Computed values

Compound  Space group  System  Method  Remark  Result  measured
CaMg2Bi2  P-3m1  +3% uniaxial strain along [0001]  PET-MAD-S 1.6 (machine-learned potential)  -  lowest optical-branch frequency at the BZ center (negative for an imaginary mode) 56.58 cm-1  -
ordered Ta0.75Nb0.25NO  Cm  -  PBEsol  doubtful  harmonic average of the effective mass of holes over crystal directions 1.144 m₀  -
α′-CoFe  -  -  LDA  -  volume per atom 10.6 Å^3/atom  volume 11.66 Å³/atom (diffraction)
ordered Sn0.25Ge0.5Si0.25O2  C2/m  under biaxial strain of +0.5% in the (001) plane  rigid-ion Morse (force field)  -  volume per atom 9.8 Å^3/atom  -
Sn2Sc2SeTe4  Cm  -  mBJ  -  harmonic average of the effective mass of holes over crystal directions 0.262 m₀  -
zinc blende ZnS  -  -  r2SCAN  doubtful: it includes the strain energy of another functional's geometry  enthalpy of formation -0.98 eV per atom  formation enthalpy -205.2 kJ/mol, or -1.063 eV/atom (cubic, 298 K)
tungsten molybdenum nitride WMo5N6  C2/m  +1.5% [100]/[010] shear strain  PBE  -  mean nearest-neighbour distance 2.164 angstrom; minimum first-shell distance around W 2.157 angstrom; longest W bond length in the first coordination shell 2.184 angstrom  -
cesium rubidium chromium fluoride CsRbCrF6  Cmcm  -  PBE+U  -  lattice parameter a 6.081 angstrom; lattice constant b 15.02 angstrom; cell length c 7.274 angstrom  -
3R-tantalum(IV) sulfide  R3m  P = 1 GPa  r²SCAN+D3(BJ)  -  density of states N(E) averaged over approximately E_F ± 0.2 eV 0.736 states/eV per atom; average band velocity magnitude at E_F 2.740 10⁵ m/s  -
rock salt tantalum monocarbide  Fm-3m  under biaxial strain of -1.6% in the (001) plane  PET-OMAD-S (machine-learned potential)  -  volume per atom 10.7 Å^3/atom  unstrained TaC (Fm-3m): volume 11.04 Å³/atom (diffraction)
iron cobalt arsenide FeCoAs2  Pmn2_1  under biaxial strain of +2.4% in the (001) plane  PBE  doubtful  density of states N(E) averaged over approximately E_F ± 0.2 eV 0.392 states/eV per atom  -
NiCoAl  F-43m  -1.5% biaxial strain in the (001) plane  PBE  -  density of states N(E) averaged over approximately E_F ± 0.2 eV 1.538 states/eV per atom; average band velocity magnitude at E_F 1.775 10⁵ m/s; spin polarization near the Fermi level -66.87 %; highest spin magnetic moment among all atomic sites 0.878 μB; strain energy per atom 2.573 meV atom⁻¹; average of the two in-plane principal stresses (tension taken as positive) -1.721 GPa  -
SnGeO4  I-4m2  -  GW (G0W0 from PBE)  -  calculated direct gap E_g,dir 3.227 eV  -
HfZrO4  P-4m2  +1% uniaxial strain along [110]  PET-OMat-S+D3(BJ) (machine-learned potential)  -  strain energy per atom 1.457 meV atom⁻¹; stress along the uniaxial loading direction (positive for tension) 4.208 GPa  -
ordered InP0.6As0.4  Imm2  -  PBEsol  -  Debye temperature Θ_D from the average sound velocity 269.3 K  -
Pt3Zn2Al intermetallic  P4/mmm  -  PET-OMat-S (machine-learned potential)  -  G_VRH 62.52 GPa; Hill-averaged Young's modulus 167.2 GPa; C11 289.0 GPa; C12 92.15 GPa; C13 141.1 GPa; C33 218.2 GPa  -